First-principles data

crystal	symmetry	case	functional	remark	result	measured
SmCd3	Fm-3m, no. 225	-	r²SCAN	4f moments left out	net moment 0.00 μB per atom	-
YAgB4S8	C2, no. 5	-	r²SCAN	-	density 3.41 g/cm³; energy above competing phases 80 meV/atom; cohesive energy 4.66 eV/atom	-
KBePO4	R3, no. 146	-	r²SCAN	-	density 2.65 g/cm³; energy above competing phases 25 meV/atom; cohesive energy 5.43 eV/atom	-
delafossite AgAlO2	R-3m, no. 166	-	GGA-PBE	-	energy of formation -1.94 eV per atom	-
DyPdPtIn	R-3m	-	GGA-PBE	-	shear modulus 26 GPa; Young's modulus 71 GPa	-
SbICl2	P2_1/m, no. 11	-	r2SCAN+rVV10	-	energy of formation -0.83 eV per atom	-
CuAlPN3	P2_1, no. 4	-	r2SCANh	-	energy of formation -0.75 eV per atom	-
BaTa2O6	P-62c, no. 190	-	GGA-PBE	-	density 6.75 g/cm³; energy above competing phases 165 meV/atom; cohesive energy 6.95 eV/atom	BaTa2O6 (hexagonal, P6/mmm): density = 7.65 g/cm³ (experimental density)
U5Co6B2	P6/mmm	-	r²SCAN	-	largest atomic moment 1.53 μB; magnetisation 0.13 T; size of the spin polarisation at Fermi level 46 %; lead of parallel spins over the best other order -48 meV per magnetic atom	-
BiAu3I6	P312, no. 149	-	a fit to the RPA's screening (on r2SCAN's bands)	-	inverse range of the screening 1.16 Å⁻¹	-
NiTiF6	R-3	-	r2SCAN+U+rVV10	-	net moment 0.00 μB per atom	-
SmLuO3	Pnma, no. 62	-	GGA-PBE	-	energy of formation -3.37 eV per atom	-
LiBeP	P4/nmm, no. 129	-	LAK	-	volume 13.1 Å³ per atom	volume = 13.15 Å³/atom (diffraction)
BaMnIn2O5	I4/mcm	-	r²SCAN	-	energy of formation -1.90 eV per atom	-
Mg2AlSi2N5	Cc, no. 9	nonmagnetic calculation	r²SCAN	-	volume 10.6 Å³ per atom	-
NeSi3O6	R-3m, no. 166	temperature: 1200	PET-MAD corrected by r2SCAN, by heating in classical dynamics	-	temperature of its mean structure's first change of symmetry in dynamics under a potential corrected by DFT 188 K	-
PbBrF	C2/m, no. 12	-	r²SCAN	-	net moment 0.00 μB per atom	-
Te4O11F2	C2, no. 5	-	r2SCAN, quasi-harmonic to first order	-	mean linear thermal expansion at 300 K by r2SCAN 7.4 10⁻⁶/K; mean linear thermal expansion from 300 to 1000 K by r2SCAN 9.3 10⁻⁶/K; mean Grüneisen parameter at 300 K by r2SCAN 0.91; thermal pressure coefficient at 300 K by r2SCAN 2.37 MPa/K	-
Ba3Ti2O7	C2	-	r²SCAN	-	density 4.85 g/cm³; energy above competing phases 74 meV/atom; cohesive energy 6.21 eV/atom	-
MoCr2Si6	I4/mmm, no. 139	nonmagnetic calculation	GGA-PBE	-	bulk modulus 198 GPa	-
CsUS3	Pm-3m, no. 221	-	r2SCAN+rVV10	-	volume 28.4 Å³ per atom	-
L21 Ni2CoGa	-	-	r²SCAN	-	density 8.89 g/cm³; energy above competing phases 79 meV/atom; cohesive energy 4.39 eV/atom; states at Fermi level 0.61 per eV per atom	-
RbNi4Si2	R-3m, no. 166	nonmagnetic calculation	r²SCAN	-	density 5.35 g/cm³; cohesive energy 4.36 eV/atom; states at Fermi level 0.41 per eV per atom	-
LiAlB4	P6/mmm, no. 191	-	GGA-PBE	-	volume 8.7 Å³ per atom	-
PbHfO3	R3c, no. 161	-	DD-RSH-CAM with spin-orbit coupling	-	calculated band gap 4.33 eV	PbHfO3 (perovskite, Pbam): band gap = 3.4 eV (optical measurement)
CaGdAu2Ge2	P3m1, no. 156	-	r²SCAN	-	volume 21.7 Å³ per atom	-
Cs2MnAuF8	C2/m, no. 12	-	r2SCAN+U+rVV10	-	calculated least direct gap 2.37 eV	-
KMgI3	P6_3/m, no. 176	-	r2SCAN+rVV10	-	density 3.85 g/cm³; energy above competing phases 43 meV/atom; cohesive energy 2.79 eV/atom	-
Li2WO4(IV)	-	-	r²SCAN	-	volume 10.3 Å³ per atom	volume = 10.36 Å³/atom (diffraction)
Co7Pt	P-6m2, no. 187	-	r²SCAN	-	net moment 1.64 μB per atom	-
NiPt(CN)6	Fm-3m, no. 225	-	r2SCAN+rVV10	-	largest atomic moment 1.68 μB; magnetisation 0.00 T; lead of parallel spins over the best other order -2 meV per magnetic atom	-
α-MoCl3	C2/m, no. 12	-	r²SCAN	-	net moment 0.00 μB per atom	-